Simulation summary

- TaScGe₄ [No. 22], under uniaxial strain of +1.6% in the [100] direction: DFT-LDA calculated band gap 0.00 eV
- cubic barium titanate [No. 221], +2.4% (001) biaxial strain, out-of-plane dimension fixed: GW (G₀W₀@PBE) calculated band gap 2.77 eV [observed: unstrained BaTiO3 (Pm-3m): band gap = 3.41 eV (thermal gap from high-temperature equilibrium conductivity (above 600 C), conductivity minimum vs PO2)]
- Nb₃S₄ [No. 176]: r2SCAN+SOC calculated band gap 0.00 eV [observed: band gap = 0 eV (a metal, no gap)]
- ZnMgO₂ [No. 156], +1.5% (0001) biaxial strain: DFT-LDA calculated band gap 1.81 eV [observed: Mg0.5Zn0.5O (alloy): band gap = 4.5 eV (film, metastable solid solution)]
- In4AlAs5 [R3m], +1.5% shear strain between [0001] and [1-100]: r2SCAN meta-GGA calculated band gap 0.41 eV
- PZT 50/50 [No. 107], -2.4% (001) biaxial strain: TASK calculated band gap 3.17 eV
- half-Heusler niobium iron antimonide, +4.5% [001] uniaxial strain, lateral dimensions fixed: GW (G₀W₀@PBEsol) calculated band gap 0.29 eV [observed: unstrained NbFeSb (F-43m): band gap = 0.51 eV (at an unstated temperature, from high-temperature transport measurements)]
- zinc-blende ZnTe, +1.6% (001) biaxial strain, out-of-plane dimension fixed: GW (G₀W₀@PBE) calculated band gap 2.04 eV [observed: unstrained ZnTe (zincblende, F-43m): band gap = 2.3 eV]
- 2H-gallium antimonide: PBE+D3(BJ) calculated band gap 0.00 eV [observed: GaSb (P63mc): band gap = 0.84 eV (nanostructure, monochromated valence EELS onset)]
- CuNaSe [No. 129]: HSE06 hybrid DFT calculated band gap 1.26 eV
- anti-CdCl2-type cesium oxide [No. 166], -2.25% (0001) biaxial strain, out-of-plane dimension fixed: HSE06@PBE calculated band gap 2.47 eV [observed: Cs2O (R-3m): band gap = 2.0 eV (n-type)]
- w-BN [P63mc]: PBE0 calculated band gap 7.29 eV [observed: BN (h-BN, P63/mmc): band gap = 6.1 eV]
- Mg2CdZnO4 [Pm]: mBJ calculated band gap 2.86 eV
- copper cobalt sulfide [No. 227], external pressure of 1.5 GPa: DFT-LDA calculated band gap 0.00 eV [observed: CuCo2S4 (Fd-3m) at ambient pressure: band gap = 0 eV (a metal, no gap)]
- SnSSe [No. 156], P3m1 configuration, 40% heteroatomic pairs: r2SCAN+D3(BJ) calculated band gap 0.70 eV [observed: SnSSe (alloy, P-3m1): band gap = 1.59 eV (nanostructure, diffuse reflectance)]
- Pr₃BePSe₄ [No. 215]: DFT (PBEsol) calculated band gap 0.00 eV
- BiAgSeTe [No. 160], +2.4% (112̄0) biaxial strain: HSE06@PBE calculated band gap 0.99 eV
- cubic calcium fluoride, -0.5% (001) biaxial strain: PBE+D3 calculated band gap 7.14 eV [observed: unstrained CaF2 (fluorite, Fm-3m): band gap = 12.0 eV]
- LiCAF [No. 162]: vdW-DF2 calculated band gap 2.62 eV [observed: LiCaAlF6 (Li2ZrF6 type, P-31c): band gap = 12.65 eV]
- SnGeSiN4 [Pm]: DFT (PBEsol) calculated band gap 1.63 eV
- MoCrO₆, isolated sheet: rSCAN calculated band gap 1.41 eV
- Ge2SSe3 [C2], +2% biaxial strain in the (100) plane, other dimensions held: DFT (PBE) calculated band gap 1.85 eV
- Sn₂ZnCdO₆ [No. 146], strained +4.5% in shear between [112̄0] and [0001]: PBE0@PBE calculated band gap 3.38 eV
- lanthanum lutetium oxide [No. 12]: HSE06@PBE calculated band gap 5.73 eV [observed: LaLuO3 (perovskite, Pnma): optical gap = 5.6 eV]